Calculated properties

PBEsol predicts that NbRu4Co3 [Cmm2] (at 1.5 GPa) has a magnetization M of 0.11 μ_B/atom. PBEsol predicts that ZnCoAl4O8 [F-43m] has a magnetization M of 0.21 μ_B/atom. HSE06 gives CdGdAsO [#129] (under biaxial strain of -1.6% in the (001) plane) a magnetization M of 1.75 μ_B/atom. PBEsol gives Ni$_{4}$Pd$_{3}$Co$_{2}$ [#12] a magnetization M of 0.82 μ_B/atom. PBEsol predicts that RbSbV$_{2}$O$_{6}$ [#121] (at 9 GPa) has a magnetization M of 0.03 μ_B/atom. PBEsol gives Rh$_{3}$Cr [#221] (ε = +3.6% along [111], all other strain components zero) a magnetization M of 0.30 μ_B/atom. HSE06 gives Au$_{2}$Co$_{7}$ [#162] a magnetization M of 1.55 μ_B/atom. PBEsol gives PtCo$_{3}$Fe [#11] (at 8 GPa) a magnetization M of 1.55 μ_B/atom. vdW-DF-cx gives FeNaF$_{6}$ [#148] a magnetization M of 0.38 μ_B/atom. MS-B86bl gives inverse Heusler CoFe$_{2}$Ge (+2% biaxial strain in (110), no Poisson relaxation) a magnetization M of 1.27 μ_B/atom. When unstrained CoFe2Ge (F-43m) is measured, the saturation moment per atom is 1.35 μB (polycrystal, 5 K, SQUID magnetometry at 5 T). PBEsol predicts that ZrMnZn3Hg [R3m] (+2.4% uniaxial strain along [0001], other dimensions held) has a magnetization M of 0.23 μ_B/atom. r²SCAN+rVV10 predicts that Co$_{2}$Ag$_{2}$TeO$_{6}$ [#12] has a magnetization M of 0.55 μ_B/atom. r2SCAN gives CoTa [#221] (-3% biaxial strain in (001), no Poisson relaxation) (remark: not the ground state) a magnetization M of 0.91 μ_B/atom. r2SCAN gives Ta$_{2}$FeKO$_{6}$ [#225] (remark: not the ground state; doubtful: the run may have ended in a false, metastable or unconverged electronic or spin state) a magnetization M of 0.33 μ_B/atom. LDA gives inverse Heusler CoMn$_{2}$Si a magnetization M of 0.75 μ_B/atom. HISS predicts that V$_{4}$O$_{9}$ [#62] (uniaxially strained by +0.5% along [010]) has a magnetization M of 0.15 μ_B/atom.